Computed values

PBE run on TiCuAl2 (space group Pmn21), (100) surface, 6.2 Å film finished: WF = 4.4 eV
PBE run on (111)-oriented bcc indium metal surface, d_slab = 5.5 Å finished: WF = 4.1 eV [observed: In (I4/mmm): work function = 4.12 eV]
optB88-vdW run on (001)-oriented CrMnAlSb surface (space group P21, no. 4), d_slab = 5.0 Å finished: WF = 4.2 eV
PBE run on (001)-oriented Mo2CoS4 surface (space group C2/m, no. 12), d_slab = 5.4 Å finished: WF = 5.1 eV
PBE run on NbCo3 (space group P63/mmc), (0001) surface, 4.1 Å film finished: WF = 4.6 eV
PBEsol run on (010)-oriented VTiSi2 surface (space group Cmmm, no. 65), d_slab = 8.4 Å finished: WF = 4.0 eV
PBE run on (010)-oriented PtCuAl surface (space group Ima2, no. 46), d_slab = 6.5 Å finished: WF = 4.6 eV
PBE run on (110)-oriented fluorite-type nickel disilicide surface, d_slab = 7.7 Å finished: WF = 4.6 eV [observed: NiSi2 (Fm-3m): work function = 5.03 eV]